Simulation summary

At the r²SCAN+D3(BJ)+SOC level, Sn2AgMgSr (space group I-4m2, #119) (-3% [001] uniaxial strain) shows an atomic volume of 26 Å^3/atom.
According to r²SCAN+rVV10, CuCo2Hf (space group P4/mmm, #123) has an atomic volume of 13 Å^3/atom.
At the DFT-r2SCAN level, Na2SnZrSeS3 (space group Pm) shows an atomic volume of 23 Å^3/atom.
At the PET-OMAD-S (machine-learned potential) level, SnSiGe2 (space group Pm) shows an atomic volume of 25 Å^3/atom.
At the AM05 level, La2TeH4 (space group R-3m, #166) shows an atomic volume of 16 Å^3/atom.
Experimentally, unstrained Cu3AsS4 (Pmn21) has a volume of 18.27 Å³/atom (diffraction). According to PET-OMat-S (machine-learned potential), Cu3AsS4 (space group P-43m) (+2% uniaxial strain along [110]) has an atomic volume of 19 Å^3/atom.
At the r²SCAN+rVV10+SOC level, PbSnMg2S2Se2 (space group Cm, #8) shows an atomic volume of 23 Å^3/atom.
According to DFT-PBEsol, B4N3As (space group P3m1, #156) ((0001) in-plane biaxial strain of +1.2%) has an atomic volume of 8 Å^3/atom.